crystal  symmetry  system  functional  calculated band gap [eV]  lab value
Mg2CdO3  Immm  (010) surface, 4.4 Å film  LDA (VWN)  1.74  -
monoclinic Al2As5Ga2In (010)  Cm  6.2 Å thin film  PBE  0.42  -
tetragonal Ge3LaRh (100)  I4mm  4.5 Å thin film  r2SCAN  0.00  bulk Ge3LaRh (I4mm): band gap = 0 eV (a metal, no gap)
trigonal CdO6Zn5  P3m1  -  HSE06  1.71  -